First-principles data

We ran vdW-DF3-opt1 on intermetallic AuPd (space group Pmmn, no. 59) (remark: doubtful) and found that its mean Fermi speed is 3.221 10⁵ m/s.

When ZrOHI (space group R3̄m, no. 166) (at 2 GPa) is calculated with PET-OMAD-S+D3(BJ) (machine-learned potential) (remark: without LO-TO splitting), the highest optical phonon frequency at Γ is 1314 cm^-1.

When Ti₂Pt₂GeSi (space group R3m, no. 160) is calculated with r²SCAN (remark: without LO-TO splitting), the highest optical phonon frequency at Γ is 328 cm^-1.

When ordered InSb₀.₅As₀.₅ (space group I4̄2d, no. 122) is calculated with r²SCAN, the volume per atom is 31.7 A^3/atom.

When intermetallic NbMo₂Al₉ (space group Fmmm, no. 69) is calculated with HSE06, the volume per atom is 15.1 A^3/atom.

We ran rVV10 on NiC₂N₂Se₂ (space group C2/m, no. 12) and found that its magnetization M is 0.29 μB/atom.

When copper zinc hafnium sulfide (Cu₂ZnHfS₄) (space group I4̄2m, no. 121) (-0.8% biaxial strain in the (001) plane) is calculated with PBEsol+U, the volume per atom is 19.0 A^3/atom.

When hafnium tin oxide (Hf₃SnO₈) (space group Immm, no. 71) is calculated with DD-r²SCANH, the calculated minimum direct band gap is 5.508 eV.

When ordered In₀.₅Al₀.₅Zn (space group P4/mmm, no. 123) is calculated with BEEF-vdW (remark: doubtful), the mean Fermi speed is 9.927 10⁵ m/s.

We ran r²SCAN on CuBiS2 (space group Pnma) (at 4.5 GPa) and found that its maximum distance from S to its first-shell neighbors is 2.550 Å and its volumetric strain is -6.484 %.

When Al₃PAs₂ (space group Pmm2, no. 25) is calculated with r²SCAN, the formation energy is -0.67 eV/atom.

When ordered CdSe₀.₂Te₀.₈ (space group R3m, no. 160) is calculated with rev-vdW-DF2, the calculated minimum direct band gap is 0.245 eV. Experiment gives CdSe0.2Te0.8 (alloy, F-43m) a band gap of 1.43 eV (photoluminescence).

When lead magnesium sulfide (Pb₃MgS₄) (space group R3̄m, no. 166) is calculated with LDA (remark: doubtful: the gap is so narrow that the bands may be inverted), the hole effective mass (harmonic mean over directions) is 0.163 m0.

When Ga3Al2Sb5 (space group R3m) is calculated with PET-OMat-S (machine-learned potential), the mean κ_lat (T = 300 K) is 25.55 W/m·K, the basal-plane (⊥ c) lattice thermal conductivity at T = 300 K is 27.91 W/m·K, the lattice thermal conductivity parallel to c (300 K) is 20.85 W/m·K and the mean phonon thermal conductivity κph at 300 K, excluding phonon-isotope scattering is 25.95 W/m·K.

We ran HSE06 on BaZrF6 (space group Cmme) (-1.5% biaxial strain in the (001) plane) and found that its calculated Eg is 8.79 eV.

We ran Stillinger-Weber (force field) on Hg3Zn2S5 (space group R3m) and found that its single-crystal elastic constant C44 is 23.13 GPa, its ν_VRH is 0.350, its polycrystalline longitudinal sound velocity is 4.297 km s⁻¹, its polycrystalline shear wave velocity is 2.062 km s⁻¹ and its Debye characteristic temperature from elastic data is 243.3 K.